Simulation summary

PBEsol gives CuAu-ordered Ga2PAs a volume of 21 Å³ per atom. PET-OMat-S (machine-learned potential) gives Zn3HgS2Se2 (space group Pmm2) a volume of 23 Å³ per atom. EAM (force field) predicts that the Ta-W-Co-Cu compound TaWCo3Cu (space group R3m, no. 160) (+1% biaxial strain in the (0001) plane) has a volume of 13 Å³ per atom. MACE-MPA-0 (machine-learned potential) predicts that the magnesium nickel iron oxide MgNiFe4O8 (space group R3m, no. 160) (-2.4% biaxial strain in the (0001) plane) (remark: not the ground state) has a volume of 11 Å³ per atom. PBEsol gives the Co-Cu-Al compound CoCuAl (space group P3m1, no. 156) a volume of 12 Å³ per atom. GFN1-xTB (tight binding) gives the tungsten molybdenum sulfide WMo2S6 (space group Cm, no. 8) (-1.5% uniaxial strain along [010]) (remark: doubtful: it relaxed to a cell whose proportions differ from the given one's by over 8%) a volume of 17 Å³ per atom. PET-OMat-S (machine-learned potential) gives the potassium scandium zirconium oxide KScZr2O6 (space group Amm2, no. 38) a volume of 14 Å³ per atom. Stillinger-Weber (force field) gives the cadmium zinc telluride CdZnTe2 (space group P-4m2, no. 115) a volume of 31 Å³ per atom. r2SCAN gives the Mn-Co compound MnCo3 (space group R-3m, no. 166) a volume of 12 Å³ per atom. PET-OMAD-S (machine-learned potential) predicts that Ru4Cu3Al3 (space group C2/m) has a volume of 13 Å³ per atom. GFN1-xTB (tight binding) gives Si5CGe4 (space group Imm2, no. 44) (+1% biaxial strain in the (001) plane) a volume of 20 Å³ per atom. PBEsol gives PdAuSn2 (space group P-3m1) (-1% uniaxial strain along [0001]) a volume of 21 Å³ per atom. PBEsol predicts that the tantalum niobium nitride Ta2NbN3 (space group R32, no. 155) (-0.8% biaxial strain in the (10-10) plane) has a volume of 11 Å³ per atom. MACE-MPA-0+D3(BJ) (machine-learned potential) predicts that SnSiO4 (space group Cc, no. 9) (+2.4% uniaxial strain along [010]) has a volume of 17 Å³ per atom. PET-OMAD-S (machine-learned potential) gives Pt2Pd2GeSi3 (space group Pm, no. 6) a volume of 15 Å³ per atom. GFN1-xTB (tight binding) gives VTiCN (space group P4/mmm, no. 123) (-2% uniaxial strain along [001]) a volume of 9 Å³ per atom. MACE-MPA-0 (machine-learned potential) gives PdIr2GeSi2 (space group P4mm, no. 99) (at 4 GPa) a volume of 14 Å³ per atom. LDA predicts that InVP2Br2 (space group P-6m2, no. 187) (-3% uniaxial strain along [1-100]) has a volume of 22 Å³ per atom. PBEsol predicts that Sr2AlTaO6 (space group P4/mmm) has a volume of 12 Å³ per atom. PBE gives Ti2V2Pt4Al7 (space group I4/mmm) a volume of 16 Å³ per atom. In the lab, TiO2 (P42/mnm) at ambient pressure shows a volume of 10.39 Å³/atom (300 K, diffraction). PBEsol predicts that rutile titania (at 12 GPa) has a volume of 10 Å³ per atom. LDA predicts that the cadmium zinc fluoride Cd2ZnF6 (space group Immm, no. 71) (at 12 GPa) has a volume of 11 Å³ per atom. r2SCAN gives NiCo3Si8 (space group R-3m) (at 4 GPa) a volume of 12 Å³ per atom. PET-MAD-S 1.6 (machine-learned potential) predicts that SnGeO4 (space group Cmmm, no. 65) has a volume of 11 Å³ per atom.